With DFT-r2SCAN, we obtain for tetragonal BaMg2NiZn (P4/mmm) a magnetic polarization J of 0.032 T and a DOS spin polarization at E_F of 36 %.
With DFT-r2SCAN, we obtain for IrCu5 (C2/m) a magnetic polarization J of 0.065 T and a DOS spin polarization at E_F of 17 %.
Calculations on rhombohedral NpSnCl6 (R-3) with r²SCAN+U yield a magnetic polarization J of 0.14 T.
Calculations on Cr3Sb(PO4)4 (Pm) with r²SCAN+U yield a magnetic polarization J of 0.38 T.
With DFT-r2SCAN, we obtain for monoclinic CuZn(SeO3)2 (P21/c) a magnetic polarization J of 0.10 T.
With DFT-r2SCAN, we obtain for tetragonal SrEuH2Cl2 (P4mm) a magnetic polarization J of 0.71 T.
With r²SCAN+U, we obtain for monoclinic CsNiPdF6 (C2) a magnetic polarization J of 0.21 T.
With DFT-r2SCAN, we obtain for orthorhombic PdIrVS4 (Imma) a magnetic polarization J of 0.16 T and a DOS spin polarization at E_F of 22 %.
Calculations on orthorhombic RbNiPuS3 (Cmcm) with DFT-r2SCAN yield a magnetic polarization J of 0.23 T.
With DFT-r2SCAN, we obtain for monoclinic Ba2GdZrO6 (C2/m) a magnetic polarization J of 0.44 T and a DOS spin polarization at E_F of 100 %.
Calculations on Ni5As (Cmmm) with DFT-r2SCAN yield a magnetic polarization J of 0.36 T and a DOS spin polarization at E_F of -52 %.
Calculations on tetragonal PuAm4O10 (I4/mmm) with DFT-r2SCAN yield a magnetic polarization J of 1.43 T and a DOS spin polarization at E_F of 100 %.
Calculations on trigonal NaPuSnCl6 (P-31c) with r²SCAN+U yield a magnetic polarization J of 0.22 T.
Calculations on TiCo2Ni (P4/mmm) with DFT-r2SCAN yield a magnetic polarization J of 0.46 T and a DOS spin polarization at E_F of -88 %.
With r²SCAN+rVV10, we obtain for AgV4Te8 (F-43m) a magnetic polarization J of 0.24 T and a DOS spin polarization at E_F of -61 %.
Calculations on tetragonal Sc5InSi2 (I4/mcm) with DFT-r2SCAN yield a magnetic polarization J of 0.058 T and a DOS spin polarization at E_F of 8 %.
Calculations on tetragonal Hf3MnNi12 (P4/mmm) with DFT-r2SCAN yield a magnetic polarization J of 0.33 T and a DOS spin polarization at E_F of -23 %.
With r²SCAN+U+rVV10, we obtain for TlMn3Br8 (R-3m) a magnetic polarization J of 0.50 T and a DOS spin polarization at E_F of -30 %.
With DFT-r2SCAN, we obtain for hexagonal GdV6Sn6 (P6/mmm) a magnetic polarization J of 0.23 T and a DOS spin polarization at E_F of 15 %. Experiment gives it a saturation moment per atom of 0.5385 μB (MgFe6Ge6-type hexagonal, single crystal, in a saturating field, 2 K, isothermal magnetisation).
With r²SCAN+rVV10, we obtain for hexagonal BaPtBi (P63/mmc) a magnetic polarization J of 0.032 T and a DOS spin polarization at E_F of -48 %.
Calculations on monoclinic C12H8CuN4O2 (P21) with r²SCAN+rVV10 yield a magnetic polarization J of 0.041 T.
With r²SCAN+rVV10, we obtain for Tl3GaCr2Te6 (C2/m) a magnetic polarization J of 0.21 T and a DOS spin polarization at E_F of -1 %.
With r²SCAN+U+rVV10, we obtain for CsBiCuBr6 (P1) a magnetic polarization J of 0.039 T.
With r²SCAN+U, we obtain for rhombohedral Na3Ni3IO8 (R-3m) a magnetic polarization J of 0.40 T.
With DFT-r2SCAN, we obtain for tetragonal FeCoRh2 (P4/mmm) a magnetic polarization J of 1.69 T and a DOS spin polarization at E_F of -71 %.
Calculations on Fr2RbPuCl6 (Fm-3m) with r²SCAN+rVV10 yield a magnetic polarization J of 0.15 T.
With r²SCAN+U, we obtain for K3Cu2MnCl9 (P-3m1) a magnetic polarization J of 0.10 T and a DOS spin polarization at E_F of 100 %.
With r²SCAN+rVV10, we obtain for triclinic CeCl3·7H2O (P-1) a magnetic polarization J of 0.045 T.
With DFT-r2SCAN, we obtain for olivine-type NaEuGeO4 a magnetic polarization J of 0.70 T.
Calculations on orthorhombic Ti5VMn6 (Immm) with DFT-r2SCAN yield a magnetic polarization J of 0.35 T and a DOS spin polarization at E_F of -68 %.
With DFT-r2SCAN, we obtain for monoclinic Sb2P5O16 (Pc) a magnetic polarization J of 0.031 T.
With r²SCAN+rVV10, we obtain for rhombohedral Pu2BrCl4 (R-3m) a magnetic polarization J of 0.64 T and a DOS spin polarization at E_F of 100 %.